First-principles data

evGW@r2SCAN predicts that GeSi3 (space group Cmcm) (-2.25% biaxial strain in the (001) plane, other dimensions held) has a calculated band gap of 0.85 eV. r2SCAN+D3(BJ) predicts that Th₃Te₃H₃IBr₂ (space group Cm, No. 8) has a calculated band gap of 2.24 eV. GGA-PBEsol gives MoNa₂O₂Te₂ (space group C2/c, No. 15) a calculated smallest direct gap of 1.216 eV. WC gives Al₄CuIr₅ (space group P4/mmm, No. 123) a density of states within about 0.2 eV of the Fermi level of 0.273 states/eV per atom. GGA-PBEsol predicts that SnIn₄ (space group C2/m, No. 12) ((001) in-plane biaxial strain of -1.5%) has a volume of 25.2 Å³/atom. GGA-PBEsol gives Ga₂AlP₂Sb (space group Cm, No. 8) ((100) in-plane biaxial strain of +2%) a lowest optical phonon at the zone centre (negative if imaginary) of 71.92 cm⁻¹. rev-vdW-DF2 gives Nb2CSe2 (space group R-3m) a formation energy of -0.86 eV/atom. HSE06+D3 predicts that LaFClI (space group R3m) has a lattice constant a of 4.225 Å, a lattice constant c of 22.00 Å, a density of 4.691 g/cm³, a mean distance to the nearest neighbour of 2.793 Å, a shortest distance from Cl to its first shell of neighbours of 2.969 Å and a longest distance from Cl to its first shell of neighbours of 2.975 Å. optB86b-vdW predicts that Pt₁₀RhIr (space group I4/mmm, No. 139) has a volume of 15.2 Å³/atom. revTPSS gives GaFeMn₂ (space group F4̄3m, No. 216) ((001) in-plane biaxial strain of -3%) a net magnetic moment of 1.52 μB/atom. Experimentally, unstrained GaFeMn2 (tetragonal Heusler (D0_22-type), I4/mmm) has a saturation moment per atom of 0.1775 μB (5 K, magnetometry). DSH+SOC gives ordered NaHgTe₀.₅Se₀.₅ (space group C2/m, No. 12) a calculated band gap of 1.95 eV. r²SCAN predicts that Mg6Se5O (space group P31m) (remark: doubtful) has a hole mass (harmonic mean over directions) of 0.677 m_e.